TiCu in P4/nmm, #129 (under biaxial strain of -4.5% in the (001) plane, other dimensions fixed) was studied in WC, where its density of electronic states g(E) within roughly 0.2 eV on either side of the Fermi level equals 0.521 states/eV per atom and its mean magnitude of the group velocity on the Fermi surface equals 4.495 10⁵ m/s.
Within DFT-r2SCAN, TiGe2O6 in C2, #5 (-3% isotropic strain within the (010) plane) is found to have an average electron effective mass of 1.22 m0.
Within optB88-vdW, AuCuSn2 in P-3m1, #164 (uniaxial strain ∥ [0001]: +3%, transverse dimensions constant) (remark: doubtful) is found to have an E_strain of 7.421 meV/atom.
Within PET-OMAD-S (machine-learned potential), Zn4SSe2Te in I-4 (+1.5% uniaxial strain along [100]) is found to have an E_strain of 0.747 meV/atom and a longitudinal stress in uniaxial tension (+) or compression (−) of 0.720 GPa.
Within DFT-r2SCAN, Pb2HfTiO6 in Pmm2, #25 (+1% isotropic strain within the (001) plane) is found to have a computed smallest direct gap of 2.738 eV.
Within MACE-MPA-0 (machine-learned potential), CdCoTe2 in P-4m2, #115 is found to have a θD from elastic constants of 159.8 K.
Within DFT-r2SCAN, molybdenum (Mo) in Im-3m, #229 (under 3 GPa) is found to have a density of electronic states g(E) within roughly 0.2 eV on either side of the Fermi level of 0.573 states/eV per atom and a mean magnitude of the group velocity on the Fermi surface of 8.329 10⁵ m/s.
Within DFT-PBEsol, Pt3Zn3Sn2 in Pmm2 (-2% uniaxial strain along [100]) is found to have a mean atomic volume of 16.3 A^3/atom.
TiCo2Al in P4/mmm, #123 was studied in MACE-MPA-0 (machine-learned potential), where its mean atomic volume equals 12.5 A^3/atom.
As measured, ZrO2 (Fm-3m) has a band gap of 5.8 eV (cubic fluorite, indirect). Within DFT-r2SCAN, cubic zirconium(IV) oxide in Fm-3m, #225 is found to have a computed Eg of 3.98 eV.
Experimentally, unstrained TiO2 (rutile, P42/mnm) has a highest zone-centre phonon of 24.78 THz, or 826.6 cm⁻¹ (B2g mode, Raman scattering). rutile titanium(IV) oxide (+1.2% isotropic strain within the (001) plane) was studied in DFT-PBEsol (remark: without LO-TO splitting), where its maximum zone-center phonon frequency (no LO-TO splitting) equals 772 cm⁻¹.
CuScAsCl in R3m, #160 was studied in r2SCAN+D3(BJ) (remark: doubtful), where its density of electronic states g(E) within roughly 0.2 eV on either side of the Fermi level equals 0.470 states/eV per atom.
Within DFT-r2SCAN, SrRuO3 in I4/mcm (+1% biaxial strain in the (110) plane) is found to have an out-of-plane strain normal to (110) of -0.601 %.
Within SCAN, Zr2TiO6 in I4/mmm, #139 (remark: doubtful: it includes the strain energy of another functional's geometry) is found to have an E_f of -3.54 eV/atom.
Within DFT-PBEsol, TiMoN2 in Pmma, #51 is found to have a mean atomic volume of 9.6 A^3/atom.
Al3Sn in P63/mmc was studied in DFT-PBEsol, where its computed Eg equals 0.00 eV.
Within DFT-PBEsol, TeO2 in P42/mnm is found to have a lowest zone-center optical phonon frequency (negative if imaginary) of -259.8 cm⁻¹.
HfTaC2 in P4/mmm, #123 (in the unit cell of TiTaC2) was studied in DFT-PBE, where its density of electronic states g(E) within roughly 0.2 eV on either side of the Fermi level equals 0.252 states/eV per atom and its mean magnitude of the group velocity on the Fermi surface equals 8.307 10⁵ m/s.
TiNb in Pm-3m, #221 was studied in PET-MAD-S 1.6 (machine-learned potential), where its energy difference ΔE with respect to the Cmmm ordered configuration equals 31.90 meV/atom.
Within DFT-PBEsol, 4H-carborundum (initially P63mc, polymorph 1) is found to have an energy relative to the R3m phase of -0.34 meV/atom.
Ga4PAs2Sb in Amm2 was studied in PET-OMat-S (machine-learned potential), where its E_f equals -0.26 eV/atom.
Measurements on CsGeI3 (R3m) find a band gap of 1.53 eV. Within HSE06@PBE, cesium triiodogermanate (CsGeI3) in Pnma, #62 is found to have a computed Eg of 2.88 eV.
Experimentally, unstrained GaP (F-43m) has a highest zone-centre phonon of 366 cm⁻¹ (300 K, infrared reflectivity). 3C-gallium monophosphide (+0.8% isotropic strain within the (001) plane) was studied in MACE-MPA-0 (machine-learned potential) (remark: without LO-TO splitting), where its maximum zone-center phonon frequency (no LO-TO splitting) equals 328 cm⁻¹.
Measurements on AgAl (R-3m) find a volume of 17.18 Å³/atom (diffraction). Within DFT-r2SCAN, AgAl in R-3m, #166 (input structure in space group R-3m) is found to have a mean atomic volume of 16.5 A^3/atom.
Within DFT-r2SCAN, SnGeSi2O8 in P3m1, #156 is found to have a direction-averaged hole mass mh (harmonic mean) of 2.195 m0.
AlBNP in P-6m2 was studied in PBE0, where its computed smallest direct gap equals 1.436 eV.
GeSi2 in Cm, #8 (under uniaxial strain of +1% in the [010] direction) was studied in PET-OMAD-S (machine-learned potential), where its mean atomic volume equals 20.9 A^3/atom.
Ca2CuO2Cl2 in I4/mmm (+2% biaxial strain in the (001) plane, other dimensions held) was studied in DFT (LDA), where its density of electronic states g(E) within roughly 0.2 eV on either side of the Fermi level equals 0.133 states/eV per atom and its E_strain equals 9.267 meV/atom.
Within DFT-r2SCAN, Sc3InAl2N6 in C2, #5 (under uniaxial strain of -1% in the [001] direction) is found to have a computed smallest direct gap of 2.154 eV.
Within DFT-PBEsol, WMo2Si6 in C222, #21 (+2% isotropic strain within the (010) plane) is found to have a mean atomic volume of 13.7 A^3/atom.
Within DFT-PBE, tetragonal Ruddlesden-Popper Sr3Hf2O7 is found to have a mean atomic volume of 15.0 A^3/atom.
Within DFT-PBE, PtAgIn4 in P4/mmm, #123 is found to have a density of electronic states g(E) within roughly 0.2 eV on either side of the Fermi level of 0.397 states/eV per atom.